Computed values

Li₂CO₃ in P6₃/mmc
functional: GGA-PBE
atomic volume: 9.8 Å^3/atom
experiment: Li2CO3 (C2/c): volume 9.88 Å³/atom (diffraction)

NbCrAlC in P6̄m2, +2.4% isotropic strain within the (112̄0) plane
functional: optB88-vdW
N(E) within ~0.2 eV of E_F: 0.758 states/eV per atom
strain energy: 15.61 meV atom⁻¹
⟨σ_∥⟩ (tension positive): 7.709 GPa

VAu₄ in I4/m, +1.2% isotropic strain within the (110) plane
functional: SevenNet-l3i5 (machine-learned potential)
atomic volume: 17.5 Å^3/atom

Ba₂SrTi₃O₉ in Cmmm, pressure: 20 GPa
functional: r2SCAN meta-GGA
m_e*: 0.57 m_0

WMoC in Pnc2, +1% uniaxial deformation along [100]
functional: r2SCAN meta-GGA
lattice parameter along the a axis: 5.269 angstrom
cell length b: 4.709 angstrom
cell length c: 6.056 angstrom
volumetric mass density: 12.90 g cm⁻³
mean nearest-neighbour (NN) spacing: 2.106 angstrom
minimum first-shell distance around W: 2.105 angstrom

ZrTiSn₂Te₈ in P2/m, +0.8% isotropic strain within the (100) plane
functional: PBE+D3(BJ)
maximum first-shell Ti–neighbour separation r_max: 2.785 angstrom
ε_⊥ (normal to the (100) plane): -0.550 %

HfSiO₄ in F4̄3m
functional: GW (G0W0@PBE)
calculated direct gap E_g,dir: 7.003 eV

rutile (TiO₂), (110) in-plane biaxial strain of +3%, no out-of-plane cell relaxation
functional: DFT-LDA
strain energy: 34.69 meV atom⁻¹
⟨σ_∥⟩ (tension positive): 17.52 GPa

W3ReS2Se6 in Pm, +1% biaxial strain in the (001) plane
functional: PBE+D3(BJ)
N(E) within ~0.4 eV of E_F: 0.215 states/eV per atom
strain energy: 2.236 meV atom⁻¹
⟨σ_∥⟩ (tension positive): 2.060 GPa

Cd₄SeSTe₂ in Pm, +2.4% isotropic strain within the (001) plane
functional: GGA-PBEsol
calculated bandgap: 0.00 eV

CsRb3Cl2Br2 in I4/mmm
functional: GGA-PBE
calculated direct gap E_g,dir: 4.442 eV

TaNbCN in Pmm2
functional: SevenNet-0 (machine-learned potential)
remark: without LO-TO splitting
highest phonon wavenumber at q = 0 (without LO–TO splitting): 588 cm-1

ThAl₂C in R3̄m
functional: GGA-PBEsol
remark: doubtful: it relaxed to a cell whose proportions differ from the given one's by over 8%
E_form: 0.18 eV/atom

ordered PbSe₀.₂Te₀.₈ in R3̄m, -4.5% uniaxial deformation along [112̄0]
functional: GFN1-xTB (tight binding)
strain energy: 10.12 meV atom⁻¹
longitudinal stress in uniaxial tension (+) or compression (−): -2.305 GPa

W₂SO₉ in Cmmm
functional: BLYP
atomic volume: 14.1 Å^3/atom

RuCoIr₂Si₈ in P4mm
functional: GGA-PBEsol
E_form: -0.50 eV/atom

ordered AlSe₀.₂₅S₀.₇₅ in P3̄m1, P3̄m1 chemical order, 17% hetero-pairs
functional: MACE-MPA-0 (machine-learned potential)
remark: doubtful: it includes the strain energy of another functional's geometry
relative energy vs. P3m1 ordering: 0.395 meV atom⁻¹

ZrCrNbN₃ in Imm2
functional: MACE-MPA-0 (machine-learned potential)
atomic volume: 10.7 Å^3/atom

Ga₃NPAs in P3m1
functional: GGA-PBEsol
remark: doubtful: it includes the strain energy of another functional's geometry
E_form: -0.15 eV/atom

zinc-blende AlP, -3% isotropic strain within the (110) plane
functional: HSE06@PBE
calculated bandgap: 1.86 eV
experiment: unstrained AlP (F-43m): band gap 2.45 eV (300 K, indirect)

ordered Si₀.₅Ge₀.₅O₂ in Cmmm, +3% uniaxial deformation along [001]
functional: GGA-PBE
lattice parameter along the a axis: 6.059 angstrom
cell length b: 6.148 angstrom
cell length c: 2.885 angstrom
volumetric mass density: 5.090 g cm⁻³
mean nearest-neighbour (NN) spacing: 1.828 angstrom
minimum first-shell distance around O: 1.796 angstrom

ordered Sb₀.₅P₁.₅Ga in I4̄m2
functional: SevenNet-0 (machine-learned potential)
remark: doubtful: the cell is unstable against strain in DFT
stiffness matrix element C11: 89.89 GPa
stiffness matrix element C12: 38.50 GPa
stiffness matrix element C13: 52.22 GPa
stiffness matrix element C33: 97.91 GPa
stiffness matrix element C44: -3.74 GPa

ordered Ga₀.₁₂₅Al₀.₈₇₅P in Pm, -1% uniaxial deformation along [010]
functional: GGA-PBEsol
directionally averaged hole effective mass (harmonic mean): 0.423 m_0
strain energy: 0.807 meV atom⁻¹
longitudinal stress in uniaxial tension (+) or compression (−): -1.272 GPa

ordered Sn₀.₅Si₀.₅O₂ in P2
functional: SCAN
calculated bandgap: 3.24 eV

YLuAsBi in R3m
functional: GGA-PBE
N(E) within ~0.2 eV of E_F: 0.182 states/eV per atom
mean Fermi velocity ⟨v_F⟩: 6.642 10⁵ m/s

GeCdZn₂O₄ in Pm
functional: GGA-PBEsol
E_form: -1.25 eV/atom

ordered Hf₀.₅Zr₀.₅O₂ in Pmma
functional: GGA-PBEsol
directionally averaged hole effective mass (harmonic mean): 2.574 m_0

WVS₃Te in P3m1
functional: GGA-PBEsol
remark: doubtful: it includes the strain energy of another functional's geometry
E_form: -0.68 eV/atom

Sc₂AuGaGe₂ in Pmm2
functional: GGA-PBEsol
volumetric mass density: 7.909 g cm⁻³
mean nearest-neighbour (NN) spacing: 2.625 angstrom
lattice parameter along the a axis: 3.228 angstrom
cell length b: 4.383 angstrom
cell length c: 7.446 angstrom
⟨d⟩ from the Ga site to its 3 NNs: 2.492 angstrom

β-Nb₂N in P3̄1m, -3.6% isotropic strain within the (0001) plane
functional: DFT-LDA
lattice parameter along the a axis: 5.048 angstrom
cell length c: 5.089 angstrom
volumetric mass density: 8.865 g cm⁻³
mean nearest-neighbour (NN) spacing: 2.108 angstrom
minimum first-shell distance around N: 2.106 angstrom
maximum first-shell N–neighbour separation r_max: 2.114 angstrom
experiment: unstrained Nb2N (P-31m): a = 5.267, c = 4.987 Å; unstrained Nb2N (hexagonal, P63/mmc): density 8.31 g/cm³ (theoretical (X-ray) density)

Ti₅Al₂C₃ MAX phase
functional: GGA-PBE
atomic volume: 13.3 Å^3/atom

SrCuZnGe₂ in I4̄m2
functional: GGA-PBEsol
atomic volume: 18.6 Å^3/atom